Simulation summary

| crystal | space group | system | functional | remark | V/N [Å³ per atom] | measured |
|---|---|---|---|---|---|---|
| BiOF | No. 166 | - | HSE06 hybrid DFT | - | 16 | BiOF (P4/nmm): volume 14.66 Å³/atom (diffraction) |
| YSe | P63mc | - | DFT (PBEsol) | - | 30 | YSe (Fm-3m): volume 23.76 Å³/atom (diffraction) |
| ordered Ba0.5Sr0.5Nb2O6 | No. 10 | - | r2SCAN meta-GGA | - | 14 | - |
| ordered CdAl0.5In1.5S4 | No. 166 | - | MACE-MPA-0+D3(BJ) (machine-learned potential) | - | 22 | - |
| Mo6Ni7 | No. 166 | uniaxial [1-100] strain of +2% | EAM (force field) | - | 14 | - |
| Pd6NiAg | No. 123 | uniaxial [001] strain of -0.5% | DFT (PBEsol) | - | 14 | - |
| HfAlGe | No. 63 | -1.5% biaxial strain parallel to (001) | PET-OMat-S (machine-learned potential) | - | 18 | - |
| Cs2UO2Cl4 | C2/m | - | r2SCAN+D4 | - | 29 | volume 28.39 Å³/atom (20 K, diffraction) |
| C3H2F6O4S2 | No. 4 | at a pressure of 2 GPa | r2SCAN+D3(BJ) | - | 11 | C3H2F6O4S2 (P21) at ambient pressure: volume 13.13 Å³/atom (294 K, diffraction) |
| Cd3BeS2Te2 | No. 6 | -1.5% biaxial strain parallel to (001) | DFT (PBEsol) | - | 26 | - |
| C2H3N | No. 36 | at a pressure of 3 GPa | r2SCAN+D3(BJ) | - | 8 | - |
| Bi2AlS4I | C2/m | +2% biaxial strain in the (001) plane | PET-MAD-S 1.6 (machine-learned potential) | - | 27 | - |
| KAl2TaO6 | No. 148 | - | r2SCAN meta-GGA | - | 12 | - |
| Cd2SnSe3S | No. 8 | uniaxial [001] strain of +1.2% | HSE06 hybrid DFT | - | 30 | - |
| Hf3Cr5 | No. 65 | - | DFT (PBEsol) | doubtful | 15 | - |
| Hg3GeO4 | No. 1 | - | MACE-MPA-0+D3(BJ) (machine-learned potential) | - | 18 | - |
| MgAgAs-type ErNiSb | - | +1% biaxial strain parallel to (110) | DFT (PBEsol) | - | 21 | unstrained ErNiSb (F-43m): volume 20.55 Å³/atom (diffraction) |
| MgTiCuGa | Pmmm | - | r2SCAN meta-GGA | - | 15 | - |
| CaNbB4 | No. 191 | - | DFT (PBEsol) | - | 10 | - |
| SrFe2Se4 | No. 87 | - | DFT (PBEsol) | - | 21 | - |
| Hf3Ta2N5 | C2/m | +2.4% biaxial strain in the (001) plane | PET-MAD-S 1.6 (machine-learned potential) | - | 12 | - |
| In5N2As2Sb | R3m | +2% uniaxial strain along [0001] | r2SCAN meta-GGA | - | 24 | - |
| Sc3InO | No. 221 | - | LAK | - | 18 | - |
| SnSc6Te10 | No. 166 | -1.5% biaxial strain parallel to (0001) | HSE06+D3 | - | 30 | - |
| TaFe2P2 | No. 164 | - | DFT (PBEsol) | - | 13 | - |
| demicheleite-(Br) (BiSBr) | No. 62 | - | rev-vdW-DF2 | - | 27 | volume 26.00 Å³/atom (diffraction) |
| orthorhombic PbO | - | - | rev-vdW-DF2 | - | 20 | volume 19.08 Å³/atom (diffraction) |
| ordered Sb2Se0.25S1.25Te1.5 | No. 6 | - | rev-vdW-DF2 | - | 29 | - |
| BaLuTe2F | No. 123 | - | r2SCAN meta-GGA | - | 31 | - |
| In4Ga2AlP7 | No. 160 | uniaxial [1-100] strain of -0.5% | PET-MAD-S 1.6 (machine-learned potential) | - | 23 | - |
| Au4Ga | No. 121 | - | DFT (PBEsol) | - | 18 | - |
| TlPtAsO6 | No. 149 | - | MACE-MPA-0 (machine-learned potential) | - | 12 | - |